Simulation summary

Q: What does DFT (r2SCAN) give for Sc substituting for Hf in AlB2-type HfB2 (P6/mmm) (1 in 8)?
A: The cell length a is 3.135 Å, the unit-cell parameter c is 3.480 Å, the average distance from the dopant site to its 12 nearest neighbors is 2.509 Å and the relative variation of the volume per atom is 0.140 %.

Task: estimate the DFT-PBEsol result for Nb substituting for W (site 1 of 2) in TaW2Mo2C5 (P3m1) (1 in 8).
Answer: cell length a 2.922 Å, unit-cell parameter c 14.16 Å, average distance from the dopant site to its 6 nearest neighbors 2.224 Å and relative variation of the volume per atom 0.441 %

Task: estimate the DFT-PBEsol result for NaLiNb2O6 (R3).
Answer: cell length a 5.341 Å and unit-cell parameter c 13.81 Å

Q: What does DFT-PBE give for a sheet of YCI?
A: The cell length a is 3.906 Å, the lattice constant b is 7.327 Å and the thickness between the outermost atoms is 6.945 Å.

Task: estimate the DFT (r2SCAN) result for In2PSb (P3m1).
Answer: cell length a 4.391 Å and unit-cell parameter c 7.259 Å

Task: estimate the DFT-PBEsol result for Cd4SSeTe2 (R3m).
Answer: cell length a 4.407 Å and unit-cell parameter c 43.24 Å

Q: What does DFT-PBE give for TiSnO4 (I-4m2)?
A: The cell length a is 3.884 Å, the unit-cell parameter c is 10.38 Å, the mass density is 4.892 g/cc, the average nearest-neighbor distance is 2.003 Å and the closest atom–atom distance is 1.993 Å.

Task: estimate the DFT-PBEsol result for Ge substituting for In in CuInF4 (C2/m) (1 in 5).
Answer: cell length a 6.795 Å, lattice constant b 7.242 Å, unit-cell parameter c 3.330 Å, average distance from the dopant site to its 6 nearest neighbors 2.219 Å and relative variation of the volume per atom -2.931 %

Task: estimate the DFT (r2SCAN) result for a Bi-on-Sn substitution (next to 2 C) in SnSi2CGe2 (Cm) (16.7% Bi doping).
Answer: cell length a 16.59 Å, lattice constant b 3.799 Å, unit-cell parameter c 7.586 Å, average distance from the dopant site to its 2 nearest neighbors 2.363 Å and relative variation of the volume per atom 1.069 %

Q: What does DFT-PBEsol give for ThCr2Si2-type BaNi2As2?
A: The cell length a is 4.067 Å and the unit-cell parameter c is 11.67 Å.
In experiments on BaNi2As2 (I4/mmm), a = 4.144, c = 11.633 Å (powder XRD).

Q: What does DFT-PBEsol give for a vanadium-on-Zn substitution in Mg2CdZnTe4 (P3m1) (sublattice concentration 1/4)?
A: The cell length a is 4.506 Å, the unit-cell parameter c is 14.71 Å, the average distance from the dopant site to its 4 nearest neighbors is 2.702 Å and the relative variation of the volume per atom is 0.321 %.

Q: What does DFT-PBE give for Br substituting for S in wurtzite CdS (P63mc) (25% Br)?
A: The cell length a is 4.229 Å, the unit-cell parameter c is 7.389 Å, the average distance from the dopant site to its 4 nearest neighbors is 2.955 Å and the relative variation of the volume per atom is 9.606 %.